DFT results

- Ba8Bi2P3I [C2]: r2SCANh theoretical bandgap 1.79 eV
- palladium dioxide [P-3m1], temperature: 300: Boltzmann equation in PET-MAD, on a structure that the potential relaxed and DFT didn't mean lattice thermal conductivity κL at 300 K (BTE, machine learning potential) 146.17 W m-1 K-1, directionally averaged lattice thermal conductivity κL of the isotopically pure crystal at 300 K from the phonon BTE with an ML potential 173.65 W m-1 K-1, mean ratio of phonon linewidth to phonon frequency at 300 K from the Boltzmann equation with MLIP force constants 0.3 %, ratio of coherences' conductivity κC to total lattice thermal conductivity at 300 K (Boltzmann equation, machine-learned force field) 0.0 %, 4-phonon scattering normalised by total scattering for heat-transporting modes at 300 K (phonon Boltzmann equation, MLFF) 5 %, κ-weighted median phonon MFP (MLIP, BTE, 300 K) 159.1 nm
- KPt5(CN)11 [P1]: HSE06, on the structure from r2SCAN high-frequency dielectric constant (HSE06) 3.15
- NaLi4ReO6 [C2]: r2SCAN DOS effective mass of electrons mde 3.64 m_e, effective electron mass mn* in the direction of lowest mass 2.07 m_e, electron effective mass in the heaviest direction 3.40 m_e, energy separation to the next conduction band at the CBM 0.36 eV, valence-band DOS effective mass 10.50 m_e, smallest principal effective mass of holes 2.69 m_e
- AlGePo [R-3m]: rev-vdW-DF2 volumetric mass density 5.66 g/cc, E_compound − E_competing phases -11 meV/atom, total density of states (TDOS) at EF 0.01 per eV per atom
- KBiF4 [R-3m], temperature: 300: self-consistent phonons (a learned potential corrected by PBEsol, on DFT's structure as the potential relaxed it when warm) static frequency of the softest superlattice mode at 300 K from SCPH using an interatomic potential corrected to PBEsol 29 cm^-1, lowest static phonon frequency among modes that double the unit cell at 300 K from SCPH using a potential corrected to PBEsol 29 cm^-1, static SCPH frequency of the lowest Γ-point optical mode at 300 K with a PBEsol-corrected potential 68 cm^-1, lowest static ω_opt(Γ) if that mode is polar (SCPH, 300 K, PBEsol-corrected potential) 68 cm^-1, degree of anharmonicity σ at 300 K from SCPH, as relaxed with a machine-learning potential corrected to PBEsol 0.37, volume per atom at 300 K (SCPH, PBEsol-corrected ML potential) 17.56 Å3/atom
- NaLaW2O8 [I-4]: r2SCAN frequency of the highest optical mode at q = 0 neglecting LO–TO splitting 933 cm^-1, wavenumber of the most intense Raman band in the 120–400 cm⁻¹ region 328 cm^-1, Raman efficiency of the most intense line between 120 and 400 cm⁻¹ 132.6 10⁻⁹ per cm and steradian, total Raman scattering efficiency in the 120–400 cm⁻¹ range (excluding LO modes) 397.2 10⁻⁹ per cm and steradian, peak area of the strongest Raman mode in the 120–400 cm⁻¹ region normalized to the area of the entire spectrum 14 %; vs measured: NaLaW2O8 (alloy, I41/a): highest zone-centre phonon 923 cm⁻¹ (300 K, polarized Raman scattering)
- BaTe3 [P-421m]: r2SCAN+rVV10 average volume per atom 35.2 Å3/atom
- RaSrHg [I4mm]: linear response in PBEsol electron-phonon coupling strength 0.40
- BaBi7Te2 [R-3m]: r2SCAN+rVV10 formation enthalpy -0.33 eV per atom
- MoAl3B8 [Fmmm]: time-dependent LDA main EELS peak energy (TDDFT) 22.9 eV
- Y2MgSe4 [Fd-3m]: r2SCAN+rVV10 pressure dependence of the mean index of refraction d⟨n⟩/dP 9.06 10⁻³ per GPa, largest stress-optical coefficient 6.56 per TPa, maximum acousto-optical figure of merit n⁶p²/(ρv³) for longitudinal sound waves 4.33 10⁻¹⁵ s³/kg, highest value of the Brillouin figure n⁷p²/(ρv) 197 10⁻⁹ m² s/kg